{"compound": "B2Hf3N", "space_group": "P-3m1", "method": "rev-vdW-DF2", "density of electronic states g(E) within roughly 0.2 eV on either side of the Fermi level [states/eV per atom]": 0.272}
{"compound": "γ-O2Se", "experiment": "O2Se (P42/mbc): volume 14.75 Å³/atom (286 K, diffraction)", "method": "MACE-MPA-0+D3(BJ) (machine-learned potential)", "V/N [Å^3/atom]": 14}